DFT results

PET-OMat-S (machine-learned potential) run on cubic MnCo2Ge (space group Fm-3m), biaxial ε_∥ = +3%, (001) plane finished: cell volume per atom = 12 Å³ per atom
DFT-PBEsol run on orthorhombic BaInCuTe2Se (space group Cmc21) finished: cell volume per atom = 28 Å³ per atom
rVV10 run on triclinic C5H5N3O (space group P-1), pressurized to 6 GPa finished: cell volume per atom = 8 Å³ per atom [measured: C5H5N3O (P-1) at ambient pressure: volume 9.55 Å³/atom (10 K, diffraction)]
DFT-PBEsol run on trigonal CsGeO6Cl (space group P312) finished: cell volume per atom = 15 Å³ per atom
SevenNet-0 (machine-learned potential) run on Sc3InO (space group Pm-3m), +1% uniaxial strain along [111] finished: cell volume per atom = 18 Å³ per atom
DFT-r2SCAN run on monoclinic FeSbSe (space group P21/c), biaxial ε_∥ = +2.4%, (001) plane finished: cell volume per atom = 19 Å³ per atom
DFT-r2SCAN run on Cs3ScF6 (space group Fm-3m) finished: cell volume per atom = 22 Å³ per atom
DFT-PBEsol run on orthorhombic Cu2HgTiS2Se2 (space group Fmm2) finished: cell volume per atom = 21 Å³ per atom
DFT-PBEsol run on rhombohedral Pb2Si5C4Ge3 (space group R3m), pressurized to 1 GPa finished: cell volume per atom = 16 Å³ per atom
DFT-r2SCAN run on tetragonal TiRu5CoAl5 (space group I-4m2) finished: cell volume per atom = 13 Å³ per atom
DFT-HSE06 run on cubic potassium metaniobate, [001] axis strained uniaxially by +2% finished: cell volume per atom = 13 Å³ per atom [measured: unstrained KNbO3 (P4mm): volume 12.98 Å³/atom (diffraction)]
DFT-r2SCAN run on monoclinic Ag2CdGeTe3S (space group Cm), Cm chemical order, 67% hetero-pairs finished: cell volume per atom = 30 Å³ per atom